First-principles data

At the PW91 level, tetragonal Mg2ScSbO2 [#139] (at 4 GPa) shows a volume of 14.7 Å³ per atom.
According to Stillinger-Weber (force field), trigonal Hg3STe2 [#156] has a bulk modulus of 49 GPa.
According to Stillinger-Weber (force field), Cd2ZnSeTe2 [Imm2] (+2% biaxial strain in the (100) plane) has a volume of 30.5 Å³ per atom.
According to DFT-PBEsol, trigonal Mg3Sb2 (-2% biaxial strain in the (10-10) plane) has a volume of 25.3 Å³ per atom. In experiments on unstrained Mg3Sb2 (P-3m1), the volume is 26.18 Å³/atom (diffraction).
At the DFT-PBE level, orthorhombic ErCo2Ge [#62] shows a lattice constant a of 7.085 Å, a lattice constant b of 6.456 Å and a lattice constant c of 5.421 Å.
At the DFT (LDA) level, HfO2 [P42/nmc] (remark: without LO-TO splitting) shows a highest zone-center phonon frequency of 693 cm⁻¹. Measurements on HfO2 (monoclinic, P21/c) find a highest zone-centre phonon of 774 cm⁻¹ (highest Raman-active mode, Raman spectroscopy).
According to DFT (LDA), orthorhombic Ti2N2O [#36] (+1.2% shear strain between [100] and [001]) has an energy relative to the unstrained cell of 0.153 meV/atom and a shear stress of 0.256 GPa.
At the DFT-PBE level, spinel MnIn2O4 (-0.75% biaxial strain in the (001) plane) (remark: without LO-TO splitting) shows a highest zone-center phonon frequency of 530 cm⁻¹.
At the r2SCAN+D3(BJ) level, PbSiAs2 [R3m] (at 1.5 GPa) shows a lattice constant a of 3.833 Å, a lattice constant c of 25.69 Å, a density of 5.868 g/cm³, a mean distance to the nearest neighbour of 2.429 Å, a shortest distance from As to its first shell of neighbours of 2.290 Å and a longest distance from As to its first shell of neighbours of 2.433 Å.
According to MS2, L10 PtZn [P4/mmm] (-2% biaxial strain in the (001) plane) has a density of states within about 0.2 eV of the Fermi level of 0.241 states/eV per atom and a mean Fermi velocity of 11.13 10⁵ m/s.
According to DFT-PBEsol, cubic perovskite PbMoO3 [#221] has a lowest optical phonon at the zone centre (negative if imaginary) of 41.23 cm⁻¹.
At the DFT-PBEsol level, rhombohedral TiBiFe2O6 [#146] (+2.4% uniaxial strain along [1-100]) (remark: not the ground state) shows a net magnetic moment of 0.90 μB per atom.